Cu-Ni-Sn compound Cu₂NiSn (No. 160) by r2SCAN meta-GGA => E_form 0.04 eV atom⁻¹ [experiment: Cu2NiSn (alloy, Fm-3m): formation enthalpy -56.39 kJ/mol (298 K, tin solution drop calorimetry)]
Cd6SnS3Se4 (Cm), -2% biaxial strain in the (001) plane by PET-OMAD-S (machine-learned potential) => E(ε) − E(0) 5.987 meV atom⁻¹, avg. in-plane stress (+ = tension) -2.282 GPa
Ni-Ir-Cu compound NiIrCu₆ (No. 123), biaxial ε∥ = -1%, (001) plane by WC => near-Fermi-level density of states (DOS, window half-width ≈ 0.2 eV) 0.764 states/eV per atom
KSrSb (potassium strontium antimonide) (No. 129) by PET-OMAD-S+D3(BJ) (machine-learned potential) (remark: without LO-TO splitting) => highest optical phonon frequency at Γ 151 cm-1
Cs₆AgAuS₂ (cesium silver gold sulfide) (No. 187) by GGA-PBEsol => hole eff. mass (directional harmonic avg.) 3.228 m_0
CSe (No. 62) by HSE06+BSE => ground-state direct-exciton binding energy 2.555 eV, spectral position of the lowest-energy bright exciton 2.126 eV
MnP-type palladium monogermanide by MS2 => near-Fermi-level density of states (DOS, window half-width ≈ 0.2 eV) 0.243 states/eV per atom
Ti-Pt compound TiPt₇ (No. 139), biaxial ε∥ = -0.5%, (001) plane by GGA-PBEsol => mean atomic volume 14.8 A^3/atom
Ag2HgSiSe4 (Pmn21) by r2SCAN meta-GGA => me* 0.09 m_0
Mg-Cd compound MgCd (No. 123) by GGA-PBEsol => mean atomic volume 20.6 A^3/atom [experiment: MgCd (Pmma): volume 21.31 Å³/atom (diffraction)]
SnGeSe₂ (No. 6) by DFT-LDA => hole eff. mass (directional harmonic avg.) 0.331 m_0
GdAgAl₄Ge₂ (gadolinium silver aluminum germanide) (No. 166) by GGA-PBEsol => ρ 5.461 g/cm^3, mean nearest-neighbour distance 2.617 Å, lattice parameter along the a axis 4.206 Å, lattice parameter c 30.86 Å, mean distance d_avg of the 8 nearest atoms from the Ag site 2.572 Å
Li-Ti-Rh-Sn compound LiTiRhSn (No. 216) by DFT-LDA => E_form -0.73 eV atom⁻¹
W3VCrN5 (R3m), at 3 GPa by HSE06 hybrid DFT (remark: not the ground state) => near-Fermi-level density of states (DOS, window half-width ≈ 0.2 eV) 0.259 states/eV per atom, spin polarisation near the Fermi level 9.12 %, largest atomic spin magnetic moment 2.575 μB
Ti₄Te₃SeH₄I₄ (No. 160) by optB88-vdW => calculated band gap Eg 0.85 eV
FeSi2 (Cmce), -1% biaxial strain in the (010) plane by r2SCAN meta-GGA => calculated band gap Eg 0.99 eV [experiment: unstrained FeSi2 (β, Cmce): band gap 0.85 eV (direct)]
Mn2As2O7 (C2/m), spins alternating (100) planes by r2SCAN meta-GGA => mean atomic volume 12.7 A^3/atom [experiment: Mn2As2O7 (C2/m): volume 12.57 Å³/atom (295 K, diffraction)]
Sc-Pt-Au-Al compound ScPtAuAl (No. 216) by r2SCAN+D3(BJ)-ATM => E_form -0.96 eV atom⁻¹
C16H10ZnN4O2 (P-1), at 3 GPa by r2SCAN+D3(BJ) (remark: doubtful) => me* 5.89 m_0
Mo₄SiC₂P (No. 187) by r2SCAN meta-GGA => near-Fermi-level density of states (DOS, window half-width ≈ 0.2 eV) 0.602 states/eV per atom
titanium monosulfide (No. 187) by GFN1-xTB (tight binding) => mean atomic volume 15.6 A^3/atom [experiment: TiS (R-3m): volume 14.86 Å³/atom (diffraction)]
Cs₂PtCl₄IBr (No. 107) by MACE-MPA-0 (machine-learned potential) => elastic modulus C44 4.72 GPa, ν (Hill average) 0.236, polycrystalline longitudinal sound velocity 1.913 km s⁻¹, polycrystalline transverse sound velocity 1.124 km s⁻¹, Debye characteristic temperature from elastic data 111.2 K
NaCuI6 (P-1) by r2SCAN+SOC => me* 1.13 m_0
chalcopyrite zinc germanium phosphide by revM06 => calculated band gap Eg 3.28 eV [experiment: band gap 2.2 eV]